DFT results

compound; space group; case; functional; remark; result; observed
tetragonal lithium orthoantimonate; I4/mmm; +2.4% biaxial strain in the (001) plane; r²SCAN; -; "orientationally averaged electronic relative permittivity εr,∞ 3.914; direction-averaged n(0) 1.978; Δn (ne − no) -0.066"; -
rhombohedral PbCdS2; R-3m; -; PBEsol; doubtful; "orientationally averaged electronic relative permittivity εr,∞ 12.80; direction-averaged n(0) 3.578"; -
zinc-blende AlP; F-43m; -; PBE+D3; -; "orientationally averaged electronic relative permittivity εr,∞ 8.114; direction-averaged n(0) 2.849; Δn (ne − no) 0.000"; electronic permittivity 7.54, refractive index 2.97 (at the band-gap photon energy)
ZnTe; F-43m; -; PBE+D3(BJ); -; orientationally averaged electronic relative permittivity εr,∞ 8.864; electronic permittivity 7.28 (300 K)
Ba2ZrTiO6; Fm-3m; at 10 GPa; PBE; -; orientationally averaged electronic relative permittivity εr,∞ 5.609; -
chalcopyrite silver aluminum telluride; -; -1.5% uniaxial strain along [100]; LDA; doubtful; "orientationally averaged electronic relative permittivity εr,∞ 9.302; direction-averaged n(0) 3.050"; -
cubic Cs2AgYCl6; Fm-3m; -1% biaxial strain in the (001) plane; PBEsol; -; "orientationally averaged electronic relative permittivity εr,∞ 3.339; direction-averaged n(0) 1.827; Δn (ne − no) -0.011"; -
1T-SnSSe; -; -2.4% biaxial strain in the (0001) plane; r2SCAN+D3(BJ); -; orientationally averaged electronic relative permittivity εr,∞ 8.524; -
rhombohedral PtSO; R3m; on the lattice of NiSO; PBE+D3(BJ); doubtful; orientationally averaged electronic relative permittivity εr,∞ 14.80; -
tetragonal HgClI; P-4m2; -; PBE+D3(BJ); doubtful; orientationally averaged electronic relative permittivity εr,∞ 6.076; -
Ga2AlP2As; P3m1; -; PBE; doubtful; "orientationally averaged electronic relative permittivity εr,∞ 10.66; direction-averaged n(0) 3.265"; -
cubic STO; -; -; PBE; -; "orientationally averaged electronic relative permittivity εr,∞ 6.161; direction-averaged n(0) 2.482; Δn (ne − no) 0.000"; "electronic permittivity 6.2 (from n squared), refractive index 2.417 (at 580 nm); SrTiO3 (phase not stated): size of the birefringence 0.001 (single crystal, 99% 18O-substituted, ferroelectric, approximate low-temperature maximum, zero field, rotating analyzer)"
wurtzite AlSb; P63mc; +2.25% biaxial strain in the (0001) plane, other dimensions held; LDA; doubtful; orientationally averaged electronic relative permittivity εr,∞ 12.03; unstrained AlSb (cubic, F-43m): electronic permittivity 10.2
rocksalt lithium chloride; -; +2% biaxial strain in the (111) plane; PBEsol; -; "orientationally averaged electronic relative permittivity εr,∞ 3.043; direction-averaged n(0) 1.744; Δn (ne − no) -0.003; lowest q = 0 optical phonon frequency ν_opt (minus sign if imaginary) 185.6 cm⁻¹"; "unstrained LiCl (Fm-3m): electronic permittivity 2.7 (table mostly at 300 K); unstrained LiCl (NaCl type, Fm-3m): refractive index 1.662 (at 589 nm, 291 K)"
zincblende silicon carbide; -; at 2.5 GPa; PBE; -; "orientationally averaged electronic relative permittivity εr,∞ 6.924; direction-averaged n(0) 2.631; Δn (ne − no) 0.000"; "SiC (3C, F-43m) at ambient pressure: electronic permittivity 6.52 (index squared extrapolated to zero photon energy, refractive index extrapolation); SiC (moissanite, P63mc) at ambient pressure: size of the birefringence 0.043 (synthetic); SiC (β, F-43m) at ambient pressure: refractive index 2.647 (at 589 nm)"
rhombohedral magnesium silicon nitride; R-3m; -; RPBE; -; orientationally averaged electronic relative permittivity εr,∞ 5.091; -
tetragonal Na4MgTe2Cl2; I4/mmm; -1.5% uniaxial strain along [110]; PBE; doubtful; orientationally averaged electronic relative permittivity εr,∞ 4.582; -
cubic cesium zirconium iodide; -; +1.6% biaxial strain in the (001) plane, other dimensions held; PBEsol; -; "orientationally averaged electronic relative permittivity εr,∞ 4.570; direction-averaged n(0) 2.138"; -
CuAu-type In0.5Ga0.5P; -; -1.5% biaxial strain in the (001) plane; PBE; doubtful; orientationally averaged electronic relative permittivity εr,∞ 11.28; -
alpha-PbO2-type SnO2; Pbcn; -; PBEsol; doubtful; "orientationally averaged electronic relative permittivity εr,∞ 4.835; direction-averaged n(0) 2.199"; SnO2 (rutile, P42/mnm): electronic permittivity 3.9, refractive index 2.006
willemite-II Si3N4; I-43d; at 6 GPa; LDA; -; orientationally averaged electronic relative permittivity εr,∞ 4.656; Si3N4 (phase not stated) at ambient pressure: electronic permittivity 4
orthorhombic GeTiO4; Cmmm; -; PBE; doubtful; "orientationally averaged electronic relative permittivity εr,∞ 6.029; direction-averaged n(0) 2.455"; -
tetragonal sodium antimonite; P4mm; +1% biaxial strain in the (110) plane; PBEsol; doubtful; "orientationally averaged electronic relative permittivity εr,∞ 6.762; direction-averaged n(0) 2.600"; -
trigonal ZrSiC2; P3m1; +3% uniaxial strain along [1-100]; PBE; doubtful; "orientationally averaged electronic relative permittivity εr,∞ 15.59; direction-averaged n(0) 3.948"; -
orthorhombic silica; Fddd; +0.5% biaxial strain in the (001) plane; PBEsol; -; "orientationally averaged electronic relative permittivity εr,∞ 2.370; direction-averaged n(0) 1.539"; "unstrained SiO2 (amorphous): refractive index 1.45 (infrared); unstrained SiO2 (α-quartz, P3121): electronic permittivity 2.4"
B3 silver chloride; -; -; PBE; doubtful; orientationally averaged electronic relative permittivity εr,∞ 3.766; AgCl (Fm-3m): electronic permittivity 4
Al2AsSb; P-4m2; -; PBE; doubtful; "orientationally averaged electronic relative permittivity εr,∞ 11.11; direction-averaged n(0) 3.334"; -
Cs2TeI6; Fm-3m; +2.4% shear strain between [110] and [001]; PBEsol; -; "orientationally averaged electronic relative permittivity εr,∞ 5.945; direction-averaged n(0) 2.438"; -
Ti2Si3C5; P3m1; +0.5% uniaxial strain along [0001]; r²SCAN; -; "orientationally averaged electronic relative permittivity εr,∞ 10.36; direction-averaged n(0) 3.219"; -
orthorhombic Ga2AlPAs2; Imm2; -; PBE; doubtful; "orientationally averaged electronic relative permittivity εr,∞ 11.49; direction-averaged n(0) 3.390"; -
orthorhombic LiAgF2; Pmn2_1; -; r²SCAN; -; "orientationally averaged electronic relative permittivity εr,∞ 2.750; direction-averaged n(0) 1.658"; -
monoclinic Zr2As3PS12; Pm; +1.5% shear strain between [001] and [010]; PBE; doubtful; "orientationally averaged electronic relative permittivity εr,∞ 7.034; direction-averaged n(0) 2.652"; -